| Crystal | Space group | measured | Method | Volume [Å³ per atom] |
|---|---|---|---|---|
| orthorhombic calcium germanide CaGe | Cmcm | - | optB86b-vdW | 24.3 |
| cubic yttrium gallium carbide Y3GaC | Pm-3m | - | r2SCAN | 22.9 |
| monoclinic palladium selenide Pd7Se2 | P2_1/c | volume 15.45 Å³/atom (diffraction) | PBEsol | 15.3 |
| tetragonal tantalum cobalt boride TaCo2B2 | I4/mmm | - | r2SCAN | 9.5 |
| monoclinic InSn3Bi intermetallic | P2_1/m | - | r2SCAN+rVV10 | 28.8 |
| monoclinic CaGe4O9 | C2 | - | HSE06 | 12.2 |
| cubic GaTa4Te4Se4 | F-43m | volume 24.51 Å³/atom (295 K, diffraction) | r2SCAN | 25.3 |
| rhombohedral Cs2AgZn2 intermetallic | R-3m | - | rev-vdW-DF2 | 41.1 |
| orthorhombic barium indium oxide Ba3InO | Imma | - | r2SCAN | 33.4 |
| θ-Al2O3 | C2/m | volume 9.37 Å³/atom (diffraction) | HSE06 | 9.3 |
| orthorhombic molybdenum manganese boride MoMn2B4 | Immm | - | r2SCAN | 8.5 |
| cubic strontium platinum oxide SrPtO3 | Pm-3m | - | r2SCAN | 12.7 |
| half-Heusler YAuPb | - | volume 25.39 Å³/atom (diffraction) | r2SCAN | 26.2 |
| Au3Pb | I4/mmm | - | r2SCAN | 20.4 |
| orthorhombic Ca2Pd2Ag intermetallic | Immm | - | r2SCAN | 21.8 |
| orthorhombic calcium gallium sulfide CaGa2S4 | Cccm | CaGa2S4 (P21/c): volume 22.55 Å³/atom (270 K, diffraction) | r2SCAN | 22.2 |
| AgNO3 | R3c | AgNO3 (Pbca): volume 12.97 Å³/atom (diffraction) | r2SCAN | 12.6 |
| orthorhombic lanthanum dysprosium oxide LaDyO3 | Pnma | - | r2SCAN+rVV10 | 15.1 |
| cubic copper magnesium oxide CuMg3O4 | Pm-3m | - | r2SCANh | 9.2 |
| As | Im-3m | As (R-3m): volume 21.53 Å³/atom (diffraction) | r2SCAN | 18.8 |
| rhombohedral thallium copper fluoride TlCuF6 | R-3 | - | r2SCAN+U | 12.9 |
| antiperovskite Li3OBr | Pm-3m | volume 13.35 Å³/atom (diffraction) | r2SCAN | 12.4 |
| tetragonal ScSn2 intermetallic | I4_1/amd | - | r2SCAN | 23.6 |
| orthorhombic sodium copper arsenide Na2CuAs | Cmcm | - | HSEsol | 20.6 |